DFT-r2SCAN run on IrCu3Al8 [C222] finished: volume = 14.8 Å³/atom
DFT-PBEsol run on monoclinic zinc metavanadate [C2, monoclinic], +2.25% biaxial strain in (001), no Poisson relaxation (remark: doubtful) finished: hole mass (harmonic mean over directions) = 2.446 m_e
DFT-PBE run on monoclinic Ti₃N₂O₃ [Cm, monoclinic], (010) in-plane biaxial strain of -1% finished: mean electron mass = 0.89 m_e
MACE-MPA-0 (machine-learned potential) run on CrFe4 [C2/m], +1.2% uniaxial strain along [001] finished: energy relative to the unstrained cell = 1.523 meV/atom, uniaxial stress, positive in tension = 3.420 GPa
DFT-PBEsol run on orthorhombic PtFeCoNi [Pmm2, orthorhombic] finished: volume = 11.9 Å³/atom
LDA+SOC run on orthorhombic ordered Sn₀.₅Ge₀.₅ [Pmm2, orthorhombic] finished: computed band gap = 0.00 eV
PBEsol+U run on orthorhombic ordered Zr₀.₂₅Ti₀.₇₅O₂ [C222, orthorhombic], +1% uniaxial strain parallel to [010] finished: volume = 12.2 Å³/atom
PET-MAD-S 1.6 (machine-learned potential) run on cubic Rb₂AgSbCl₆ [Fm3̄m, cubic], (111) in-plane biaxial strain of -1.2% finished: volume = 29.7 Å³/atom
optB88-vdW run on TaNb4N5 [C2/m] finished: density of states within about 0.2 eV of the Fermi level = 0.401 states/eV per atom
DFT (LDA) run on hexagonal hafnium nitride [P6₃/mmc, hexagonal], external pressure of 5 GPa finished: computed band gap = 0.00 eV; vs observed: HfN (Fm-3m) at ambient pressure: band gap = 0 eV (a metal, no gap)
rSCAN run on fluorite titanium dioxide [Fm3̄m, cubic] finished: volume = 9.2 Å³/atom; vs observed: TiO2 (P42/mnm): volume = 10.39 Å³/atom (300 K, diffraction)
PBE+D3(BJ) run on trigonal WMoSe₂Te₂ [P3m1, trigonal] finished: lattice constant a = 3.387 Å, lattice constant c = 13.20 Å, density = 8.770 g/cm³, mean distance to the nearest neighbour = 2.600 Å
DFT-PBE run on monoclinic Ti₂TaNbO₈ [C2/m, monoclinic] finished: mean distance from the Ti site to its 6 nearest neighbours = 2.011 Å
DFT-PBE run on trigonal Y₃Sc₂InN₆ [P3m1, trigonal], (0001) in-plane biaxial strain of -0.5% finished: lattice constant a = 3.353 Å, lattice constant c = 16.36 Å, density = 5.792 g/cm³, mean distance to the nearest neighbour = 2.351 Å, shortest distance from Y to its first shell of neighbours = 2.382 Å, longest distance from Y to its first shell of neighbours = 2.423 Å
optB88-vdW run on tetragonal Ce₂NbVO₈ [I4̄, tetragonal] (remark: doubtful) finished: density of states within about 0.4 eV of the Fermi level = 0.764 states/eV per atom, spin polarisation near the Fermi level = 88.12 %
DFT (LDA) run on tetragonal NiSi₃P₄ [I4̄2m, tetragonal] (remark: doubtful: the gap is so narrow that the bands may be inverted) finished: mean electron mass = 0.39 m_e